According to Meep, on r2SCAN with the gap of HSE06, LiScGe$_2$O$_6$ (space group P2$_1$/c, monoclinic) has an extinction ratio of the wire grid at 193 nm of 4.2 dB and a wire-grid transmission for the passed polarisation at 193 nm of 75 %.
At the r²SCAN level, Zn3TeS2 (space group Cc) shows a modulus of rigidity (G) of 32 GPa and an E of 82 GPa.
According to phonons alone in r2SCAN, at 300 K, B2 MgAg (space group Pm-3m) has an electron MFP at 300 K (r²SCAN, incl. SOC correction if any) of 26.0 nm and a ρ$_{ph}$(300 K) from r2SCAN with any SOC correction of 3.73 μΩ·cm.
At the r²SCAN level, Ta$_2$Be (space group I4/mcm, tetragonal) shows a magnetic moment per atom of 0.0 μ_B/atom.
According to r2SCAN+U, La4Co3O9 (space group Pnma) has a crystal density of 6.57 g/cc and a formation energy with respect to competing phases of 20 meV/atom.
At the r²SCAN level, La$_3$SnTe$_2$ (space group C2/c, monoclinic) shows an atomic volume of 35 Å³ per atom.
At the r²SCAN level, the (100) face of Fe$_6$IrSi (space group P4/mmm, tetragonal) shows a surface energy per unit area of 2.2 J m⁻².
According to r2SCAN+rVV10, the (011) surface of C8N2F4 (space group P212121) has a surface energy per unit area of 0.1 J m⁻².
According to Boltzmann equation in r2SCAN, with Li's mass set to 64, chalcopyrite lithium aluminum telluride (temperature: 300, mass of: Li, mass: 64.0) has a relative coherence contribution to the lattice thermal conductivity at 300 K (BTE, r2SCAN, one element's mass changed) of 2.13 %, a Γ$_{4ph}$/Γ$_{total}$ of heat-carrying phonons at 300 K (r2SCAN, BTE, mass of one element changed) of 13.2 %, a mean free path above which phonons carry half of the heat at 300 K (Boltzmann transport equation, r²SCAN, altered mass for one element) of 88.7 nm, an a-axis lattice thermal conductivity κ$_{lat}$ at 300 K with mass substitution on one element (r2SCAN, phonon BTE) of 3.52 W/(m·K), a r2SCAN lattice thermal conductivity κ$_{lat}$ in the b direction at 300 K from the Boltzmann transport equation with one element's mass altered of 3.52 W/(m·K) and a c-axis lattice thermal conductivity at 300 K from the Boltzmann transport equation in r2SCAN with the atomic mass of one element altered of 4.14 W/(m·K).
According to HSE06, La$_3$SbO$_3$ (space group C2/m, monoclinic) has an atomic volume of 22 Å³ per atom. When it is measured, the volume is 22.02 Å³/atom (293 K, diffraction).
At the HSE06 level, PbBi2Nb2O9 (space group I4/mmm) shows a calculated min. direct gap of 3.39 eV and a calculated band gap with SOC of 2.38 eV. In the lab, PbBi2Nb2O9 (Cmc21) shows an optical gap of 2.88 eV.
At the r²SCAN level, MnFe$_5$ (space group Amm2, orthorhombic) shows a crystal density of 7.34 g/cc, a formation energy with respect to competing phases of 150 meV/atom, a cohesive energy of 4.28 eV/atom and a density of states at the Fermi energy of 0.71 per eV per atom.